Simulation summary

DFT (PBEsol) predicts that ordered Hf0.5Zr0.5O2 (Cmmm) (remark: doubtful) has a mean electron mass of 0.84 electron masses.
MACE-MPA-0 (machine-learned potential) predicts that cubic antiperovskite Ca3GeO has a longitudinal speed of sound in a polycrystal of 6.222 km/s, a transverse speed of sound in a polycrystal of 3.818 km/s and an elastic Debye temperature of 448.7 K.
DFT (PBEsol) predicts that YRh2Al2 intermetallic (I4/mmm) has a density of states within about 0.2 eV of the Fermi level of 0.500 states/eV per atom, a shear modulus (Hill average) of 27.46 GPa, a Young's modulus (Hill average) of 77.00 GPa, an elastic constant C11 of 148.4 GPa, an elastic constant C12 of 109.7 GPa and an elastic constant C13 of 126.2 GPa.
WC gives Ag2BGaSe4 (Ama2) a theoretical band gap of 0.00 eV.
r2SCAN meta-GGA gives ordered Cs2Cd0.5Zn0.5Ge (C2/m) a lattice constant a of 8.162 Å, a lattice constant b of 11.69 Å, a lattice constant c of 6.754 Å, a density of 4.405 g/cm³, a mean distance to the nearest neighbour of 3.162 Å and a β of the conventional cell of 90.43 °.
In the lab, unstrained SrAg2GeS4 (tetragonal Ag2BaGeS4 type, I-42m) shows a band gap of 1.73 eV (powder, diffuse reflectance). r2SCAN meta-GGA gives SrAg2GeS4 (Pmn21) (-1.5% biaxial strain in the (100) plane) a theoretical band gap of 1.66 eV.
DFT (PBEsol) predicts that Co3Ni2 intermetallic (P4/mmm) (+2.25% biaxial strain in the (110) plane, other dimensions held) has a theoretical band gap of 0.00 eV.
HSE03+SOC gives AuSb2Si4 (C2/m) a theoretical band gap of 0.00 eV.
LAK gives BaMnWO6 (barium manganese tungsten oxide) (P312) (remark: doubtful: it includes the strain energy of another functional's geometry) an energy of formation of -2.59 eV per atom.
DFT (PBEsol) predicts that CSiTa3 (Cmcm) has a volume of 14.0 Å³ per atom.
r2SCAN+rVV10 gives LaLuP2 (R-3m) a theoretical band gap of 0.00 eV.
r2SCAN meta-GGA predicts that ordered In0.2Ga0.8P0.4As0.6 (Imm2) (-2% uniaxial strain along [010]) has a theoretical smallest direct gap of 1.060 eV.